Simulation summary

cubic LuCu<sub>4</sub>In (space group No. 216)
functional: PET-MAD-S 1.6 (machine-learned potential)
mean atomic volume: 14.8 Å³ per atom

trigonal ScCu<sub>2</sub>GaO<sub>4</sub> (space group No. 164)
functional: RS-DDH
calculated electronic band gap: 2.54 eV

trigonal LaScNi<sub>2</sub>Sn<sub>2</sub> (space group No. 164), +0.75% [11-20]/[0001] shear strain
functional: DFT-r2SCAN
average nearest-neighbor distance ⟨d<sub>NN</sub>⟩: 2.750 Å
shortest bond length from Sn to its first coordination sphere: 2.584 Å
longest Sn bond length in the first coordination shell: 3.346 Å

rhombohedral HgSc4As4Se (space group R3m)
functional: PET-OMAD-S+D3(BJ) (machine-learned potential)
remark: without LO-TO splitting
maximum zone-center phonon frequency (no LO-TO splitting): 297 cm⁻¹

cubic NaBaHgAs (space group No. 216)
functional: DFT-PBEsol
mean atomic volume: 28.2 Å³ per atom

rock-salt CaO (space group Fm-3m), -3% uniaxial strain along [110]
functional: DD-RSH-CAM
calculated electronic band gap: 6.88 eV
expt.: unstrained CaO (Fm-3m): band gap 6.9 eV (direct, optical)

rhombohedral ordered ZnS<sub>0.2</sub>Se<sub>0.8</sub> (space group No. 160), (11-20) in-plane biaxial strain of +2.4%, no out-of-plane cell relaxation
functional: DFT-r2SCAN
calculated electronic band gap: 1.61 eV
expt.: ZnS0.2Se0.8 (P63mc): band gap 2.84 eV (nanostructure, UV-vis absorption edge)

triclinic Ta<sub>5</sub>NbAs<sub>2</sub>P<sub>4</sub> (space group No. 1)
functional: DFT-PBEsol
mean atomic volume: 16.0 Å³ per atom

monoclinic ordered Ga<sub>0.25</sub>Sc<sub>0.25</sub>In<sub>0.5</sub>N (space group No. 8), +1% biaxial strain parallel to (100)
functional: MACE-MPA-0 (machine-learned potential)
E(ε) − E(0): 2.635 meV/atom
average in-plane stress (tensile positive): 3.505 GPa

trigonal MoTa<sub>4</sub>NbC<sub>6</sub> (space group No. 156)
functional: DFT-PBEsol
mean atomic volume: 10.8 Å³ per atom

rhombohedral NaSbSSe (space group No. 160)
functional: DD-r2SCANH
calculated lowest direct bandgap: 1.712 eV

rhombohedral MoV<sub>2</sub>TaC<sub>4</sub> (space group No. 160)
functional: DFT-PBEsol
mean density of states in a window of roughly ±0.2 eV centred on E<sub>F</sub>: 0.445 states/eV per atom
modulus of rigidity (Hill average): 208.8 GPa
E<sub>VRH</sub>: 517.3 GPa
single-crystal elastic constant C11: 593.4 GPa
single-crystal elastic constant C12: 166.4 GPa
single-crystal elastic constant C13: 221.4 GPa

hexagonal Ti<sub>2</sub>CuAg<sub>3</sub> (space group No. 187), -0.75% biaxial strain parallel to (11-20)
functional: DFT-PBEsol
lowest ω<sub>opt</sub>(Γ) (< 0 if imaginary): 33.29 cm⁻¹

orthorhombic Mo<sub>2</sub>RuNi (space group No. 47)
functional: DFT-PBEsol
ΔH<sub>f</sub>: 0.02 eV per atom

Sr2Mg2CdAgSn4 (space group C222)
functional: DFT-PBEsol
mean Cd–neighbor distance (4 nearest neighbors): 2.897 Å

rhombohedral BaV<sub>2</sub>As<sub>2</sub>O<sub>11</sub> (space group No. 166)
functional: DD-PBE0
calculated electronic band gap: 1.80 eV

NbMoSeTe3 (space group P3m1), +3% biaxial strain in the (0001) plane, other dimensions held
functional: DFT-HSE06
net magnetic moment μ: 0.16 μB/atom

tetragonal Y<sub>8</sub>Si<sub>5</sub>C (space group No. 82)
functional: HSEsol
mean density of states in a window of roughly ±0.4 eV centred on E<sub>F</sub>: 0.268 states/eV per atom

monoclinic ordered NaIn<sub>2</sub>I<sub>1.5</sub>Cl<sub>1.5</sub> (space group No. 5)
functional: mTASK
remark: doubtful
electron band mass: 0.50 m_e

monoclinic AgS<sub>2</sub> (space group No. 9)
functional: DFT-r2SCAN
⟨ε<sub>∞</sub>⟩: 6.827
zero-frequency electronic refractive index (directional average): 2.613

MgCd3S2Se2 (space group R3m), at 6 GPa
functional: DFT-HSE06
calculated lowest direct bandgap: 1.979 eV

monoclinic In<sub>6</sub>BiSbTe<sub>4</sub> (space group No. 12)
functional: DFT-PBEsol
mean density of states in a window of roughly ±0.4 eV centred on E<sub>F</sub>: 0.354 states/eV per atom
maximum phonon frequency at Γ (simulation cell): 124.7 cm⁻¹
enthalpy of mixing ΔH<sub>mix</sub> from the P-3m1 end members In<sub>3</sub>SbTe<sub>2</sub> and In<sub>3</sub>BiTe<sub>2</sub>: 1.406 meV/atom

orthorhombic Mn<sub>3</sub>Mo (space group No. 71)
functional: DFT-PBEsol
remark: without LO-TO splitting
maximum zone-center phonon frequency (no LO-TO splitting): 295 cm⁻¹

YCu4Al2 (space group I4/mmm)
functional: DFT (LDA)
remark: doubtful: it includes the strain energy of another functional's geometry
ΔH<sub>f</sub>: -0.36 eV per atom